Calculated properties

Within r2SCAN, Ba6NaCd2In3 in Immm (under biaxial strain of +2% in the (010) plane) is found to have an average volume per atom of 40 A^3/atom.

CaHg4S3Te2 in R3m was studied in r2SCAN+rVV10, where its average volume per atom equals 30 A^3/atom.

ordered AlAs0.5Sb0.5 in P-4m2 (under uniaxial strain of -0.5% in the [110] direction) was studied in HSE06, where its average volume per atom equals 26 A^3/atom.

NaInF2Cl2 in P4/mmm was studied in TM, where its average volume per atom equals 23 A^3/atom.

Within AM05, In4P2AsSb in P3m1 is found to have an average volume per atom of 28 A^3/atom.

CaMg3H4N4 in P2 was studied in vdW-DF-cx, where its average volume per atom equals 10 A^3/atom.

As measured, unstrained ScVO4 (I41/amd) has a volume of 11.79 Å³/atom (296 K, diffraction). Within MS-B86bl, scheelite ScVO4 (under biaxial strain of -0.75% in the (001) plane) is found to have an average volume per atom of 11 A^3/atom.

Within r2SCAN, Fr2Tl3InCl6 in Amm2 (remark: doubtful: the cells may differ in a second way, such as a distortion that only some of them made, so their differences needn't come from the stated change) is found to have an average volume per atom of 38 A^3/atom.

Tl2PbI2Cl2 in Cm was studied in PBEsol, where its average volume per atom equals 38 A^3/atom.

MgTiPtPd in F-43m was studied in PET-OMat-S (machine-learned potential), where its average volume per atom equals 16 A^3/atom.

Within PBEsol, Ca2MgY3Te3Se3 in Cm is found to have an average volume per atom of 26 A^3/atom.

Within r2SCAN+D3(BJ), ordered LiCl0.5Br0.5 in P-4m2 is found to have an average volume per atom of 22 A^3/atom.